Calculated properties

At the hybrid DFT (HSE06) level, tetragonal Cu2CaSiSe4 (I-42m) shows a computed smallest direct gap of 2.453 eV.

According to B3LYP+SOC, rhombohedral Li8SF6 (R-3) has a computed smallest direct gap of 6.475 eV.

At the DSH level, monoclinic MgAu2F8 (C2/m) shows a computed smallest direct gap of 6.508 eV.

At the hybrid DFT (HSE06) level, cubic Mg4SnSiO8 (F-43m) shows a computed smallest direct gap of 5.053 eV.

According to hybrid DFT (HSE06), orthorhombic MgB2O4 (Cccm) has a computed smallest direct gap of 7.630 eV.

At the PBE0 level, orthorhombic LiHS (Ama2) shows a computed smallest direct gap of 5.391 eV.

According to DFT (r2SCAN), rhombohedral MgSnPAs (R3m) (remark: doubtful: the gap is so narrow that the bands may be crossed or inverted) has a computed smallest direct gap of 0.123 eV.

According to hybrid DFT (HSE06), monoclinic Mg6SSe2Te3 (Pm) has a computed smallest direct gap of 2.825 eV.

Measurements on CuAlSe2 (I-42d) find a band gap of 2.61 eV (diffuse reflectance). According to DD-PBE0+SOC, tetragonal CuAlSe2 (P42/m) has a computed smallest direct gap of 4.443 eV.

At the r2SCAN0 level, LiNO3 (R32) shows a computed smallest direct gap of 6.404 eV.

According to DFT (LDA), monoclinic CuAgB2S2Se2 (C2) ((010) in-plane biaxial strain of +1.6%, no out-of-plane cell relaxation) has a computed smallest direct gap of 1.764 eV.

At the HLE17 level, W3Se2Te4 (P-6m2) (-2.4% uniaxial strain along [0001], other dimensions held) shows a computed smallest direct gap of 0.158 eV.

Experimentally, AlSb (F-43m) has a smallest direct gap of 2.21 eV (298 K). At the hybrid DFT (HSE06) level, zinc-blende AlSb shows a computed smallest direct gap of 2.268 eV.

At the MVS level, orthorhombic CdAlNO (Pmc21) shows a computed smallest direct gap of 2.199 eV.

According to hybrid DFT (HSE06), orthorhombic ZrGeO4 (Cmmm) (P = 4 GPa) has a computed smallest direct gap of 3.204 eV.

At the hybrid DFT (HSE06) level, orthorhombic YSc2GaN4 (Cmmm) ((001) plane strained biaxially by -2.4%) shows a computed smallest direct gap of 1.364 eV.

In the lab, LaNbO4 (C2/c) shows an optical gap of 4.35 eV (from a fit that allows for excitons, at an unstated temperature, by diffuse reflectance, on a powder). According to DD-r2SCANH, LaNbO4 (P2/c) has a computed smallest direct gap of 5.853 eV.

At the hybrid DFT (HSE06) level, cubic LiZrRhGe (F-43m) shows a computed smallest direct gap of 2.595 eV.

According to GW (G0W0 from PBEsol), orthorhombic SbF3 (Ama2) has a computed smallest direct gap of 7.330 eV.

According to HISS+SOC, Pb2Zn3S3Se2 (R3m) has a computed smallest direct gap of 1.975 eV and a hole mass (harmonic mean over directions) of 0.525 m_e.

Experiment gives unstrained C (diamond, Fd-3m) a smallest direct gap of 7.2 eV (298 K). According to GFN1-xTB (tight binding), cubic C (Fd-3m) ([111] axis strained uniaxially by +1.2%) has a computed smallest direct gap of 5.779 eV.

At the HSE06+D3 level, 1T-PtS2 (P-3m1) (+2.25% [1-100]/[0001] shear strain) shows a computed smallest direct gap of 1.675 eV, an energy relative to the unstrained cell of 0.527 meV/atom and a shear stress of 0.408 GPa.

According to DFT-PBEsol, monoclinic GaPS2Se2 (C2) (in the unit cell of InPS2Se2) has a computed smallest direct gap of 1.936 eV.

According to hybrid DFT (HSE06), HgPb2ZnTe4 (C2/m) (remark: doubtful) has a computed smallest direct gap of 0.928 eV.